* Ag3Cu3Sn2 in Pm: PET-OMat-S (machine-learned potential) atomic volume 17 Å3/atom
* monoclinic ordered Hf0.6Zr0.4C in C2/m, No. 12: PBE unit-cell edge length a 10.96 Å, b lattice parameter 3.305 Å, lattice constant c 8.092 Å, crystal density 10.13 g/cc, ⟨dNN⟩ 2.328 Å, angle between the a and c axes of the conventional cell 119.5 degrees
* Zr2WSnSe8, 2D sheet: PBE work function Φ 5.1 eV
* rhombohedral ScInGa2O6 in R3, No. 146, -1.2% [1-100] uniaxial strain: PBE calculated lowest direct band-gap energy E_dir 2.942 eV
* monoclinic CaV2O6 in C2/m, No. 12: PBE (remark: without LO-TO splitting) ω_max(Γ) 982 1/cm; vs expt.: highest zone-centre phonon = 958 cm⁻¹ (powder, Raman spectroscopy)
* rhombohedral ordered Sc0.5In0.5N in R-3m, No. 166, -3% [0001] uniaxial strain: MACE-MPA-0 (machine-learned potential) strain energy per atom 8.595 meV atom⁻¹, uniaxial stress (+ tensile, − compressive) -7.663 GPa
* rhombohedral ordered AlP0.5As0.5 in R3m, No. 160, (0001) plane strained biaxially by +2%: PBEsol static relative permittivity 11
* tetragonal SrNdV2O5 in P4/mmm, No. 123: PBEsol (remark: doubtful: the cells may be in different spin or electronic states, so their differences needn't come from the stated change) density of states N(E) averaged over approximately EF ± 0.2 eV 1.097 states/eV per atom, electron spin polarization in an energy window around EF 54.78 %
* rhombohedral NaBiS2 in R-3m, No. 166: LDA calculated lowest direct band-gap energy E_dir 1.486 eV; vs expt.: NaBiS2 (alloy, Fm-3m): band gap = 1.4 eV (nanostructure, optical absorption)
* trigonal ordered In0.75Ga0.25Se0.5S0.5 in P3m1, No. 156, (0001) plane strained biaxially by -1.2%: PBE+D3(BJ) harmonic mean of the directional hole effective masses 0.271 m_e, strain energy per atom 2.584 meV atom⁻¹, average in-plane stress (tensile positive) -1.155 GPa
* cinnabar (HgS) in P3221: LDA electron band mass 0.79 m_e; vs expt.: HgS (zinc blende, F-43m): electron mass = 0.05 m_e
* VSnS4 in Cmmm, at 1.5 GPa: LDA density of states N(E) averaged over approximately EF ± 0.2 eV 0.474 states/eV per atom, electron spin polarization in an energy window around EF 52.03 %, max. atomic spin moment ms 0.862 μ_B
* monoclinic ordered Si0.5Ge0.5 in Cm, No. 8: PBE atomic volume 22 Å3/atom
* Ce2GaSb4As in Cmmm: PET-OMat-S (machine-learned potential) bulk modulus K 58 GPa
* orthorhombic Mg3PAs in Pmm2, No. 25, (001) plane strained biaxially by +3%: PBE+D3 calculated E_gap 0.9 eV
* orthorhombic Cd2HgSTe2 in Imm2, No. 44, +1.6% strain along the [001] axis, no transverse cell relaxation: LDA calculated E_gap 0.0 eV